{"compound": "Sr6AgPt", "space_group": "P3", "method": "r2SCAN meta-GGA", "V/N [Å3/atom]": 45.2}
{"compound": "C20H13Br2P", "space_group": "P-1, #2", "method": "rVV10", "formation energy from the elements [eV/atom]": -0.05}
{"compound": "Y2Mn2Ga2B", "space_group": "C2/m", "system": "+0.5% biaxial strain in the (100) plane", "method": "DFT (PBEsol)", "near-Fermi-level density of states (DOS, window half-width ≈ 0.2 eV) [states/eV per atom]": 0.612, "strain energy [meV per atom]": 0.522, "average in-plane stress (σ_xx + σ_yy)/2 (tensile > 0) [GPa]": 1.009}
{"compound": "Ni4Cu5Sn3", "space_group": "P3m1, #156", "system": "lattice fixed to that of Ni4Cu5Al3", "method": "HSE03", "near-Fermi-level density of states (DOS, window half-width ≈ 0.4 eV) [states/eV per atom]": 0.291}
{"compound": "HfPt2Se4Te2", "space_group": "Cm", "system": "+2% biaxial strain in the (001) plane, other dimensions held", "method": "r2SCAN+D3(BJ)", "⟨d_NN⟩ [Å]": 2.598, "minimum distance from Te to its nearest neighbors [Å]": 2.640, "largest Te–ligand distance in the first coordination shell [Å]": 2.930}
{"compound": "carbon diselenide", "space_group": "Cmce, #64", "method": "HSE06+D3", "lattice parameter a [Å]": 6.991, "cell length b [Å]": 5.970, "unit-cell edge length c [Å]": 9.473, "ρ [g/cm^3]": 2.855, "⟨d_NN⟩ [Å]": 1.688}
{"compound": "Zr3Ti3Sn2Ga", "space_group": "P-62m", "method": "r2SCAN+SOC", "V/N [Å3/atom]": 20.1}
{"compound": "ytterbium oxychloride", "space_group": "R-3m, #166", "method": "rev-vdW-DF2", "electron band mass [m_e]": 1.32}
{"compound": "MgPb4SSe4", "space_group": "I4/m, #87", "system": "biaxial ε_∥ = +1%, (001) plane", "method": "GLLB-SC", "electron band mass [m_e]": 0.24}
{"compound": "Lu3C2", "space_group": "P-3m1, #164", "method": "r2SCAN meta-GGA", "C33 [GPa]": 82.69, "C44 [GPa]": 12.90, "ν_H": 0.260}
{"compound": "AgAuCu3In", "space_group": "P-3m1, #164", "system": "P-3m1 configuration, 100% heteroatomic pairs", "method": "DFT (PBEsol)", "bulk modulus B [GPa]": 138}
{"compound": "Cu4SrCS", "space_group": "P-6m2, #187", "method": "PET-MAD-S 1.6 (machine-learned potential)", "wavenumber of the lowest-lying optical phonon at the Brillouin zone centre (negative if imaginary) [cm-1]": -156.2}
{"compound": "Fe7Cr6", "space_group": "R-3m, #166", "method": "r2SCAN meta-GGA", "remark": "doubtful: it includes the strain energy of another functional's geometry", "formation energy from the elements [eV/atom]": 0.46}
{"compound": "TaNiPt", "space_group": "C2/m, #12", "system": "biaxial ε_∥ = +1%, (001) plane", "method": "optPBE-vdW", "near-Fermi-level density of states (DOS, window half-width ≈ 0.4 eV) [states/eV per atom]": 0.507}
{"compound": "HfTa2N", "space_group": "P4/nmm", "method": "DFT (PBEsol)", "lattice parameter a [Å]": 3.261, "unit-cell edge length c [Å]": 11.15, "ρ [g/cm^3]": 15.53, "⟨d_NN⟩ [Å]": 2.297}
{"compound": "ordered Zr0.75Hf0.25Se0.5Te1.5", "space_group": "P2/m, #10", "system": "biaxial ε_∥ = -2.4%, (010) plane", "method": "r2SCAN+rVV10", "lattice parameter a [Å]": 9.264, "cell length b [Å]": 3.974, "unit-cell edge length c [Å]": 9.386, "ρ [g/cm^3]": 6.612, "⟨d_NN⟩ [Å]": 2.789, "minimum distance from Te to its nearest neighbors [Å]": 2.842}
{"compound": "C6H4ClNO", "space_group": "P21", "system": "-2% biaxial strain in the (100) plane", "method": "HSE06+D3(BJ)", "calculated min. direct gap [eV]": 2.049}
{"compound": "In7P2As4Sb", "space_group": "R3m, #160", "method": "AM05", "calculated band gap [eV]": 0.00}
{"compound": "K3TaSeTe3", "space_group": "R3m", "method": "revM11", "calculated min. direct gap [eV]": 6.282}
{"compound": "CaInI3", "space_group": "R3m", "method": "r2SCAN+rVV10", "lattice parameter a [Å]": 8.549, "unit-cell edge length c [Å]": 10.91, "ρ [g/cm^3]": 3.863, "⟨d_NN⟩ [Å]": 3.103, "closest interatomic contact involving indium [Å]": 3.313}
{"compound": "sigma-Ta2Al", "system": "biaxial ε_∥ = +3.6%, (110) plane", "method": "DFT (PBEsol)", "V/N [Å3/atom]": 17.5}
{"compound": "ordered ZrS1.2Te0.8", "space_group": "P3m1, #156", "method": "DFT-LDA", "remark": "doubtful: it includes the strain energy of another functional's geometry", "formation energy from the elements [eV/atom]": -1.47}
{"compound": "stannic oxide", "space_group": "Pbca, #61", "method": "rSCAN", "formation energy from the elements [eV/atom]": -1.91, "measured": "SnO2 (tetragonal, P42/mnm): formation enthalpy -577.6 kJ/mol (298.15 K)"}
{"compound": "Te2Se", "space_group": "R3m, #160", "system": "biaxial ε_∥ = -1.2%, (0001) plane", "method": "r2SCAN+D3(BJ)", "strain energy [meV per atom]": 2.320, "average in-plane stress (σ_xx + σ_yy)/2 (tensile > 0) [GPa]": -0.997}
{"compound": "SrAuAs", "space_group": "P-6m2", "system": "+1.6% biaxial strain in the (0001) plane", "method": "DFT-LDA", "V/N [Å3/atom]": 23.8}
{"compound": "Ni3In2Se2", "space_group": "R-3m, #166", "system": "+1% strain applied along the [1-100] axis", "method": "TPSS", "near-Fermi-level density of states (DOS, window half-width ≈ 0.2 eV) [states/eV per atom]": 0.542, "strain energy [meV per atom]": 0.394, "uniaxial stress (tension positive) [GPa]": 0.900}
{"compound": "NiAs-type niobium monosulfide", "space_group": "P63/mmc, #194", "system": "+3% strain applied along the [1-100] axis", "method": "HSE06 hybrid DFT", "V/N [Å3/atom]": 15.4, "measured": "unstrained NbS (P63/mmc): volume 15.42 Å³/atom (diffraction)"}
{"compound": "MnZrO3", "space_group": "R3c, #161", "method": "PET-OMat-S (machine-learned potential)", "C44 [GPa]": 66.69, "ν_H": 0.322, "polycrystalline P-wave velocity [km s⁻¹]": 6.915, "speed of sound (shear waves, polycrystal) [km s⁻¹]": 3.544, "θ_D^el [K]": 508.7}
{"compound": "MnFeGe", "space_group": "Pmmn", "system": "at 2 GPa", "method": "DFT-LDA", "near-Fermi-level density of states (DOS, window half-width ≈ 0.2 eV) [states/eV per atom]": 0.696, "spin polarization P close to the Fermi level [%]": -36.18, "largest local magnetic moment (spin contribution) [μB]": 2.665}
{"compound": "Pt2NiPdO8", "space_group": "P-1, #2", "method": "HSE06 hybrid DFT", "remark": "doubtful", "electron band mass [m_e]": 1.69}
{"compound": "PbGe3C2", "space_group": "P3m1, #156", "method": "SG4", "V/N [Å3/atom]": 17.5}
{"compound": "V6Fe11B5", "space_group": "C2/m, #12", "method": "DFT (PBE)", "formation energy from the elements [eV/atom]": -0.23}